Computed values

Crystal; Space group; Theory; Volume per atom [Å³ per atom]; experimental value
NaVO3; R-3; r2SCAN; 11.3; NaVO3 (Cc): volume 13.74 Å³/atom (diffraction)
RbTaO3; R-3; r2SCAN; 16.3; RbTaO3 (C2/m): volume 16.53 Å³/atom (diffraction)
Nb₄CoGe; I422; r2SCAN; 16.3; -
chalcopyrite AgAlSe₂; I-42d; r2SCAN+rVV10; 24.3; volume 23.83 Å³/atom (diffraction)
Sr₂InGe; Amm2; r2SCAN+rVV10; 32.0; -
Sr₂NbO₄; P4/mmm; r2SCAN; 14.8; -
Ag₂SbTe₃; P-3m1; r2SCAN+rVV10; 26.5; -
Rb₂BeSe₂; Ibam; r2SCAN+rVV10; 28.8; -
RbGdS₂; R-3m; r2SCAN+rVV10; 27.6; volume 27.71 Å³/atom (293 K, diffraction)
BaHgS₂; Pmc2₁; r2SCAN+rVV10; 27.8; volume 27.86 Å³/atom (296 K, diffraction)
YRhH₄; Cmcm; PBEsol; 8.8; -
ErSI; R-3m; r2SCAN+rVV10; 30.3; -
RhTe3; Pnnm; r2SCAN+D4; 26.4; -
pilsenite (Bi₄Te₃); R-3m; rev-vdW-DF2; 35.8; volume 34.22 Å³/atom (diffraction)
RuBe3; P63/mmc; r2SCAN; 9.3; -
Tl2TiF6; P-3m1; r2SCAN+rVV10; 15.6; -
Ti3RhH; P42/mmc; r2SCAN+rVV10; 12.9; -
K2Na2Ag2Se3; I4mm; HSE06; 26.3; -
B2 HfRh; -; r2SCAN; 17.1; volume 16.80 Å³/atom (diffraction)
HgF₂; P6₃mc; r2SCAN+D4; 14.1; HgF2 (Fm-3m): volume 14.17 Å³/atom (diffraction)
NaSH; R3m; r2SCAN+rVV10; 16.4; -
Li3PdHF2; R-3m; r2SCAN; 9.2; -
MgIn₂S₄; I-4; r2SCAN; 25.6; MgIn2S4 (Fd-3m): volume 21.80 Å³/atom (diffraction)
HfTe; P-6m2; PBEsol; 22.7; -